Calculated properties

| compound | space group | system | method | remark | result | experimental value |
|---|---|---|---|---|---|---|
| ordered Hf<sub>0.5</sub>Zr<sub>0.5</sub>GeO<sub>4</sub> | P2, #3 | +0.5% (100) biaxial strain | r2SCAN | - | a 5.401 Å; unit-cell parameter b 5.474 Å; c lattice constant 5.651 Å; ρ<sub>calc</sub> 6.140 g/cc; average nearest-neighbor distance 1.909 Å; min. Hf–1NN distance 2.034 Å | - |
| HfSSe | P3m1, #156 | P3m1 chemical order, 38% hetero-pairs | PBE+D3(BJ) | - | a 3.657 Å; c lattice constant 23.69 Å; ρ<sub>calc</sub> 7.009 g/cc; average nearest-neighbor distance 2.590 Å | - |
| HfMoN<sub>2</sub> | P-3m1, #164 | under 7.5 GPa | PBEsol | - | a 2.899 Å; c lattice constant 5.728 Å; ρ<sub>calc</sub> 12.05 g/cc; average nearest-neighbor distance 2.190 Å; average distance from the Hf site to its 6 nearest neighbors 2.230 Å | - |
| Zr3Si5C4Ge4 | P3m1 | at 5 GPa | r2SCAN | - | a 3.479 Å; c lattice constant 25.50 Å; ρ<sub>calc</sub> 4.675 g/cc; average nearest-neighbor distance 2.116 Å; mean radius of the first coordination shell around the zirconium site 2.125 Å | - |
| Cu<sub>4</sub>BiAs<sub>3</sub>S<sub>4</sub> | Pm, #6 | -1.6% (001) biaxial strain | PBEsol | - | a 5.326 Å; unit-cell parameter b 3.799 Å; c lattice constant 11.67 Å; ρ<sub>calc</sub> 5.740 g/cc; average nearest-neighbor distance 2.279 Å; min. As–1NN distance 2.281 Å | - |
| B20 RuGe | - | - | PBEsol | - | a 4.827 Å; ρ<sub>calc</sub> 10.26 g/cc; average nearest-neighbor distance 2.445 Å; shortest Ru nearest-neighbor distance 2.445 Å | a = 4.846 Å (FeSi type, x-ray diffraction) |
| Zn2PI | R3m | at 1 GPa | PBEsol | - | a 4.009 Å; c lattice constant 20.97 Å; ρ<sub>calc</sub> 4.927 g/cc; average nearest-neighbor distance 2.383 Å; min. Zn–1NN distance 2.240 Å; longest center-to-vertex distance in the Zn coordination polyhedron 2.316 Å | - |
| stishovite (SiO2) | P42/mnm | - | PBE | - | a 4.249 Å; c lattice constant 2.704 Å; ρ<sub>calc</sub> 4.087 g/cc; average nearest-neighbor distance 1.782 Å | a = 4.179, c = 2.665 Å (powder), density = 4.29 g/cm³ (stishovite (rutile structure), 298 K) |
| ordered NbAs<sub>0.75</sub>P<sub>0.25</sub> | C2, #5 | -0.8% (010) biaxial strain | r2SCAN | - | a 4.809 Å; unit-cell parameter b 11.76 Å; c lattice constant 4.811 Å; ρ<sub>calc</sub> 7.659 g/cc; average nearest-neighbor distance 2.577 Å; min. Nb–1NN distance 2.559 Å | - |
| Sr<sub>2</sub>AsF | P4/mmm, #123 | -1% (001) biaxial strain | PBEsol | - | a 4.948 Å; c lattice constant 4.088 Å; ρ<sub>calc</sub> 4.466 g/cc; average nearest-neighbor distance 2.658 Å; min. As–1NN distance 3.209 Å; longest center-to-vertex distance in the As coordination polyhedron 3.209 Å | - |
| B20 CoSi | P213 | at 4 GPa | r2SCAN | - | a 4.360 Å; ρ<sub>calc</sub> 6.972 g/cc; average nearest-neighbor distance 2.284 Å; min. Si–1NN distance 2.284 Å; longest center-to-vertex distance in the Si coordination polyhedron 2.698 Å; relative volume variation -1.546 % | CoSi (FeSi type (B20), P213) at ambient pressure: a = 4.443 Å; CoSi (P213) at ambient pressure: density = 6.56 g/cm³ (300 K) |
| TaTi3Si2Ge2 | Pmmm | - | r2SCAN | - | a 3.637 Å; unit-cell parameter b 4.566 Å; c lattice constant 7.493 Å; ρ<sub>calc</sub> 7.020 g/cc; average nearest-neighbor distance 2.603 Å; min. Ta–1NN distance 2.640 Å | - |
| W<sub>2</sub>MoO<sub>9</sub> | Cmmm, #65 | -1.5% strain applied along the [001] axis | PBE | - | a 5.420 Å; unit-cell parameter b 16.26 Å; c lattice constant 3.771 Å; ρ<sub>calc</sub> 6.073 g/cc; average nearest-neighbor distance 1.899 Å; min. O–1NN distance 1.885 Å | - |
| MgVPCl | P4/mmm, #123 | -0.75% (001) biaxial strain | PBE | - | a 3.697 Å; c lattice constant 5.125 Å; ρ<sub>calc</sub> 3.358 g/cc; average nearest-neighbor distance 2.563 Å; min. Cl–1NN distance 2.563 Å; longest center-to-vertex distance in the Cl coordination polyhedron 2.614 Å | - |
| CuGe<sub>3</sub>Te<sub>4</sub> | Cmmm, #65 | -0.8% strain applied along the [001] axis | PBE | - | a 8.296 Å; unit-cell parameter b 11.75 Å; c lattice constant 4.117 Å; ρ<sub>calc</sub> 6.555 g/cc; average nearest-neighbor distance 2.888 Å; min. Ge–1NN distance 2.923 Å | - |
| ordered Ga<sub>0.625</sub>Al<sub>0.375</sub>As<sub>0.25</sub>Sb<sub>0.75</sub> | Pm, #6 | - | PBEsol | - | a 7.343 Å; unit-cell parameter b 4.253 Å; c lattice constant 13.98 Å; ρ<sub>calc</sub> 4.983 g/cc; average nearest-neighbor distance 2.567 Å; angle between the a and c axes of the conventional cell 90.03 degrees | - |
| GeBiSbTe4 | - | ultrathin sheet | PBE | - | a 4.308 Å; average nearest-neighbor distance 3.010 Å; thickness between the outermost atoms 11.25 Å | - |
| SrFe<sub>2</sub>Ta<sub>2</sub>O<sub>9</sub> | Cmc2<sub>1</sub>, #36 | - | PBE+U | - | a 26.40 Å; unit-cell parameter b 5.672 Å; c lattice constant 5.555 Å | - |
| PtNi<sub>3</sub>SiGe<sub>3</sub> | Pm, #6 | -1.6% strain applied along the [001] axis | PBE | - | a 5.447 Å; unit-cell parameter b 3.542 Å; c lattice constant 5.840 Å; ρ<sub>calc</sub> 9.097 g/cc; average nearest-neighbor distance 2.377 Å; min. Pt–1NN distance 2.457 Å | - |
| HfTi3Si2Ge2 | Pm | - | PBE | - | a 5.147 Å; unit-cell parameter b 3.735 Å; c lattice constant 6.729 Å; ρ<sub>calc</sub> 6.721 g/cc; average nearest-neighbor distance 2.562 Å; angle between the a and c axes of the conventional cell 90.36 degrees | - |
| α-Al<sub>2</sub>O<sub>3</sub> | - | under 9 GPa | PBEsol | - | a 4.722 Å; c lattice constant 12.86 Å; ρ<sub>calc</sub> 4.092 g/cc; average nearest-neighbor distance 1.840 Å; min. O–1NN distance 1.840 Å; longest center-to-vertex distance in the O coordination polyhedron 1.952 Å | Al2O3 (hexagonal, R-3c) at ambient pressure: density = 3.99 g/cm³ (298 K); Al2O3 (sapphire, R-3c) at ambient pressure: a = 4.765, c = 12.982 Å |
| NaCuH<sub>2</sub>Se<sub>2</sub> | Pccm, #49 | - | PBE | doubtful | a 5.580 Å | - |
| SnGeSi2O8 | Cmm2 | +0.8% biaxial strain in the (100) plane | PBEsol | - | a 6.120 Å; unit-cell parameter b 6.326 Å; c lattice constant 5.820 Å; ρ<sub>calc</sub> 5.535 g/cc; average nearest-neighbor distance 1.825 Å; min. Sn–1NN distance 2.023 Å | - |
| InCuO | P4222 | - | r2SCAN | - | a 6.943 Å; c lattice constant 4.415 Å; ρ<sub>calc</sub> 6.066 g/cc; average nearest-neighbor distance 1.986 Å | - |